Computed values

orthorhombic Cs2CuNbSe4 (#70) by vdW-DF2 → energy of formation -1.10 eV per atom
monoclinic molybdenum(V) fluoride (#12) by B3LYP (remark: it relaxed far from the starting structure) → energy of formation -2.71 eV per atom [experiment: formation enthalpy = -1387 kJ/mol, or -2.396 eV/atom (alkaline hydrolysis calorimetry)]
tetragonal dimanganese antimonide by PET-OMATPES (a learned potential that was trained on r2SCAN), at its own relaxed structure and not DFT's → energy of formation -0.23 eV per atom [experiment: formation enthalpy = -7.8 kcal/mol (298 K)]
NaGe3P3 (Pmc21) by DFT (PBEsol) → energy of formation -0.17 eV per atom
tetragonal EuIrGe3 (#107) by rVV10 → energy of formation -0.56 eV per atom
rock-salt ThN (Fm-3m) by HSE06, corrected for spin-orbit coupling → energy of formation -1.62 eV per atom [experiment: formation enthalpy = -391.2 kJ/mol, or -2.027 eV/atom (298.15 K, National Bureau of Standards selected value)]
D022 tantalum trialuminide (#139) by B3LYP → energy of formation -0.42 eV per atom [experiment: formation enthalpy = -95.3 kJ/mol, or -0.247 eV/atom (298 K, Knudsen effusion mass spectrometry)]
m-gallium monotelluride by optB88-vdW → energy of formation -0.35 eV per atom [experiment: formation enthalpy = -78.8 kJ/mol (298 K, calorimetry)]
tetragonal Zr2Co (#140) by PET-OMATPES (a learned potential that was trained on r2SCAN), at its own relaxed structure and not DFT's → energy of formation -0.18 eV per atom [experiment: formation enthalpy = -79.3 kJ/mol (by direct synthesis calorimetry)]
grossular garnet Ca3Al2Si3O12 by vdW-DF2 → energy of formation -3.31 eV per atom [experiment: formation enthalpy = -6646 kJ/mol (grossularite, 298 K)]
B2 titanium nickelide (#221) by DFT (PBE) → energy of formation -0.36 eV per atom [experiment: formation enthalpy = -68 kJ/mol, or -0.35 eV/atom (B2)]
monoclinic niobium(V) fluoride (#12) by PBE0 (remark: it relaxed far from the starting structure) → energy of formation -3.25 eV per atom [experiment: formation enthalpy = -1813.8 kJ/mol (298 K)]
cubic Fe2MnGa (#225) by BEEF-vdW, with its ensemble's spread → energy of formation -0.06 eV per atom
orthorhombic mercury(II) sulfate (#31) by DFT (r2SCAN) → energy of formation -1.10 eV per atom [experiment: formation enthalpy = -704 kJ/mol (orthorhombic)]
Heusler Ru2MnGe by vdW-DF-cx → energy of formation -0.26 eV per atom
monoclinic Nb3Se5Cl7 (#11) by BLYP (remark: it relaxed far from the starting structure) → energy of formation -1.06 eV per atom